DFT results

Compound	Space group	System	Functional	Remark	Intrinsic resistivity at 300 K [μΩ-cm]	experimental value
rock-salt titanium carbide	Fm-3m	+3.38% shear strain between [110] and [001]	r²SCAN	-	12	unstrained TiC (Fm-3m): resistivity = 52 μΩ cm
trigonal palladium ditelluride (PdTe<sub>2</sub>)	P-3m1	at 2 GPa	GGA-PBEsol	-	15	PdTe2 (P-3m1) at ambient pressure: resistivity = 23 μΩ cm (single crystal, 295 K, electrical transport)
hexagonal TiWAlC	P6<sub>3</sub>mc	-	r²SCAN	-	26	-
hcp Mg	P63/mmc	-	r²SCAN	doubtful	4	resistivity = 4.4 μΩ cm (hcp)
tetragonal WNbGeSi<sub>3</sub>	P4mm	-	GGA-PBEsol	-	17	-
hexagonal close-packed titanium	-	-	GGA-PBEsol	-	52	resistivity = 42 μΩ cm (α, hcp, 293 K)
fluorite-type platinum dialuminide	Fm-3m	at 3 GPa	GGA-PBEsol	-	7	-
Ta2NbCN2	Amm2	-	GGA-PBEsol	-	22	-
hexagonal VNbC<sub>2</sub>	P-6m2	-	GGA-PBEsol	-	24	-
orthorhombic Zr<sub>3</sub>TiN<sub>4</sub>	Cmmm	-	GGA-PBEsol	-	16	-
AlB2-type titanium diboride	-	-3% biaxial strain in the (0001) plane	GGA-PBEsol	-	5	unstrained TiB2 (P6/mmm): resistivity = 9 μΩ cm (298 K)
cubic LiPt<sub>2</sub>	Fd-3m	-	GGA-PBEsol	-	16	-
gallium-I	-	+3.6% shear strain between [010] and [001]	GGA-PBEsol	-	13	unstrained Ga (Cmce): resistivity = 13.6 μΩ cm (298 K)
rhombohedral W<sub>4</sub>Mo	R-3m	-	GGA-PBEsol	-	5	-
Na	P63/mmc	-	GGA-PBEsol	-	3	Na (Im-3m): resistivity = 4.2 μΩ cm (DC)
face-centered cubic zirconium	-	-	r²SCAN	-	35	Zr (α, hcp, P63/mmc): resistivity = 41 μΩ cm (298 K)